DFT results

At the HSE06 with spin-orbit coupling level, PbBeF₄ (lead fluoroberyllate) in P2₁ shows a calculated E_gap of 6.35 eV.

According to PBE+U, CrO(OH) (chromium oxyhydroxide) in R3m has a calculated E_gap of 2.60 eV. In experiments on CrO(OH) (phase not stated), the optical gap is 3.0 eV (n-type inner layer of passive film on Cr, pH 8.5 buffer, photocurrent spectroscopy).

At the DFT (r2SCAN) level, K2FeVS4 in P4222 shows a calculated E_gap of 0.79 eV.

At the DFT (PBE) level, Cu₃TeS₄ in P4̄3m shows a calculated E_gap of 0.00 eV.

At the DFT (PBE) level, Ta2RuRhSb2 in I-42d shows a calculated E_gap of 0.00 eV.

At the HSEsol level, AlBS₃ in P6₁ shows a calculated E_gap of 3.30 eV.

According to DFT (r2SCAN), Y3Mn3Ga2Si in P-62m has a calculated E_gap of 0.00 eV.

According to hybrid DFT (HSE06), Bi₂CuS₃Cl in Cm has a calculated E_gap of 1.22 eV.

According to hybrid DFT (HSE06), Hg₂GeTe₄ in I4̄2m has a calculated E_gap of 0.05 eV. Experiment gives Hg2GeTe4 (I-4) a band gap of 0.4 eV (polycrystal, Goldsmid-Sharp estimate from the measured Seebeck maximum).

According to hybrid DFT (HSE06), CuZn₂GaPoTe₃ in Pmn2₁ has a calculated E_gap of 1.39 eV.

According to DFT (r2SCAN), Ag₆Al₂Si₂O₉ in P1̄ has a calculated E_gap of 1.25 eV.

At the hybrid DFT (HSE06) level, BaMgHg2O4 in I4/mcm shows a calculated E_gap of 3.45 eV.